First-principles data

Q: What does DFT (PBEsol) give for Cu₂BaNb₂O₇ [No. 139]?
A: The electronic density of states near the Fermi level (within about 0.4 eV) is 0.596 states/eV per atom.

Task: estimate the r2SCAN meta-GGA result for AgZnPS₂O₂ [No. 5].
Answer: calculated minimum direct band gap 3.261 eV

Q: What does r2SCAN meta-GGA give for TaPd [P4/mmm]?
A: The C13 is 155.7 GPa, the C33 is 356.3 GPa, the C44 is 120.2 GPa, the Poisson's ratio ν_H in the Hill approximation is 0.343, the polycrystalline longitudinal sound velocity is 4.684 km s⁻¹ and the transverse acoustic velocity v_T in polycrystalline form is 2.292 km s⁻¹.

Task: estimate the r2SCAN meta-GGA result for Cd₃BeS₃Se [No. 123].
Answer: reflectance at 589 nm 27.19 %, real refractive index (589 nm) 3.179, k (589 nm) 0.008, real refractive index (193 nm) 1.463 and k (193 nm) 2.098

Task: estimate the r²SCAN+SOC result for A15 V₃Sn ((111)-plane biaxial strain: -1%).
Answer: energy difference ΔE with respect to the unstrained lattice 1.091 meV atom⁻¹ and half-trace of the in-plane stress tensor (compression negative) -0.954 GPa

Task: estimate the MGGAC result for C₃H₉ClSi [No. 11] ([001], [010] shear strain component = +3.6%) (remark: doubtful).
Answer: m_h* (harmonic average over directions) 2.324 m_e

Task: estimate the HSE06+D3(BJ) result for VPt3Se6Te2 [P3m1] (+2% uniaxial strain along [11-20]).
Answer: maximum local spin moment 1.935 Bohr magnetons

Q: What does r²SCAN+rVV10 give for SiGe₃N₄O₂ [No. 1] ((001)-plane biaxial strain: +1.5%)?
A: The m_h* (harmonic average over directions) is 5.366 m_e.

Task: estimate the HSE06 hybrid DFT result for SrAgZn [No. 189].
Answer: electronic density of states near the Fermi level (within about 0.2 eV) 0.544 states/eV per atom

Q: What does HSE03 give for Pd3Co7 [C2/m]?
A: The electronic density of states near the Fermi level (within about 0.2 eV) is 0.349 states/eV per atom, the spin polarization P close to the Fermi level is -38.21 % and the maximum local spin moment is 2.263 Bohr magnetons.

Task: estimate the PBEsol+DMFT result for ScTa4Fe5 [P4/mmm].
Answer: largest screened d-shell local moment in the paramagnetic phase 0.882 Bohr magnetons, largest instantaneous d-electron local moment 1.849 Bohr magnetons and mass enhancement m*/m 1.910

Q: What does EAM (force field) give for WCo3 [R-3m]?
A: The volume per atom is 12.2 A^3/atom.
Measurements on WCo3 (P63/mmc) find a volume of 11.69 Å³/atom (diffraction).

Q: What does LAK give for GaAlP₂ [No. 8] (remark: doubtful)?
A: The electron band mass is 0.35 m_e.

Q: What does r2SCAN meta-GGA give for Zr₄NiPt₃Ge₄ [No. 6] (+1.5% strain applied along the [010] axis)?
A: The distance from platinum to the furthest atom in its first coordination sphere is 3.170 Å and the average lateral strain is -0.466 %.

Task: estimate the PET-OMat-S (machine-learned potential) result for TiMoAs₂ [No. 26] (+1% strain applied along the [001] axis).
Answer: energy difference ΔE with respect to the unstrained lattice 0.838 meV atom⁻¹ and uniaxial stress (+ tensile, − compressive) 1.567 GPa

Task: estimate the DFT (PBEsol) result for Hf₂GeSiO₈ [No. 82].
Answer: electron band mass 1.21 m_e